crystal	symmetry	case	functional	remark	result	observed
Zr2Sn2O	P4/mmm, tetragonal	-	DFT (PBEsol)	-	volume 19 Å³/atom	-
thiourea (CH4N2S)	Pnma	-	HSE06+D3	-	volume 11 Å³/atom	volume 11.27 Å³/atom (diffraction)
Zn3Mn2Zr	P4/mmm, tetragonal	-	PBEsol+DMFT	-	largest lasting moment of a d shell in the paramagnet 3.330 μB; largest instantaneous moment of a d shell 3.492 μB	-
CoMo4Nb5	P4/mmm, tetragonal	-	SevenNet-l3i5 (machine-learned potential)	without LO-TO splitting	highest zone-center phonon frequency 200 cm-1	-
RhCoCl6	R-3, rhombohedral	-	optPBE-vdW	-	computed band gap 0.0 eV	-
CdI3	C2, monoclinic	+0.8% biaxial strain in the (100) plane	DFT (r2SCAN)	-	volume 46 Å³/atom	-
alpha-UNa2O4	-	+1.5% shear strain between [010] and [100]	DFT (PBEsol)	-	computed band gap 1.9 eV	-
PtPd4Mg5	P4/mmm, tetragonal	-	MACE-MPA-0 (machine-learned potential)	doubtful: it relaxed to a cell whose proportions differ from the given one's by over 8%	shear modulus (Hill average) 31.69 GPa; Young's modulus (Hill average) 85.29 GPa; elastic constant C11 107.5 GPa; elastic constant C12 84.56 GPa; elastic constant C13 83.96 GPa; elastic constant C33 109.4 GPa	-
SiSbTe3	Cm, monoclinic	-	RPA@r2SCAN	-	energy relative to the Cm order with 33% unlike pairs -0.025 meV/atom	-
NiZn2Cu4	R3m	-	SevenNet-0 (machine-learned potential)	-	shear modulus (Hill average) 32.68 GPa; Young's modulus (Hill average) 90.60 GPa; elastic constant C11 183.9 GPa; elastic constant C12 116.0 GPa; elastic constant C13 98.18 GPa; elastic constant C33 200.0 GPa	-
Cu4Pd5	I4/mmm, tetragonal	-	HSE12s	-	density of states within about 0.2 eV of the Fermi level 0.297 states/eV per atom	-
Zn3HgBe3S7	R3m, rhombohedral	-	PET-OMat-S (machine-learned potential)	-	formation energy -0.7 eV/atom	-
GaSc2N3	Amm2	-	PET-MAD-S 1.6 (machine-learned potential)	-	volume 13 Å³/atom	-
PdTeBr	C2/m, monoclinic	-	vdW-DF-cx	doubtful: the gap is so narrow that the bands may be inverted	mean electron effective mass 0.28 m_e	-
Ca2Ag5Al2	P4/mmm	-	optPBE-vdW	doubtful	density of states within about 0.2 eV of the Fermi level 0.487 states/eV per atom	-
Zr3O	P6322	at 10 GPa	DFT (r2SCAN)	-	lattice constant a 5.533 Å; lattice constant c 5.091 Å; density 7.127 g/cm³; mean distance to the nearest neighbour 2.232 Å; shortest distance from Zr to its first shell of neighbours 2.232 Å; longest distance from Zr to its first shell of neighbours 2.232 Å	Zr3O (P6322): a = 5.617, c = 5.185 Å (powder, doped, neutron diffraction)
MnCa2O4	I4/mmm, tetragonal	-	r2SCAN+SOC	not the ground state	largest spin moment on one atom 2.681 μB; largest orbital moment on one atom, in size 0.020 μB	ordered moment 2 μB (tetragonal, for Mn, 4.2 K)
C6H4Br2O2Te	Pc, monoclinic	-	rVV10	without LO-TO splitting	highest zone-center phonon frequency 3047 cm-1	-
Ag6Si2O7	P2/c, monoclinic	-	DFT (PBEsol)	-	onset of strong absorption (10 per μm) 1.711 eV; reflectance at 589 nm 22.15 %; refractive index at 589 nm 2.598; extinction coefficient at 589 nm 0.634; refractive index at 193 nm 1.871; extinction coefficient at 193 nm 0.982	-
D019 MoCo3	P63/mmc	-1% uniaxial strain along [1-100]	DFT (PBEsol)	-	net magnetic moment 0.2 μB/atom	-
Pb4Cd2TeSSe4	C2	-0.8% biaxial strain in the (100) plane	DFT (PBEsol)	-	volume 27 Å³/atom	-
Ga	Im-3m, cubic	-	DFT-LDA	doubtful: it includes the strain energy of another functional's geometry	energy relative to the Pa-3 structure 0.39 meV/atom	-
AgCoCaSi2	I-4m2, tetragonal	-	DFT (r2SCAN)	-	transverse speed of sound in a polycrystal 3.445 km/s; elastic Debye temperature 441.5 K	-
ordered PbSi0.25Ge0.75	R3m, rhombohedral	-	SevenNet-l3i5 (machine-learned potential)	doubtful: it relaxed to a cell whose proportions differ from the given one's by over 8%	elastic constant C44 3.23 GPa; Poisson's ratio (Hill average) 0.440; longitudinal speed of sound in a polycrystal 2.731 km/s; transverse speed of sound in a polycrystal 0.897 km/s; elastic Debye temperature 95.95 K	-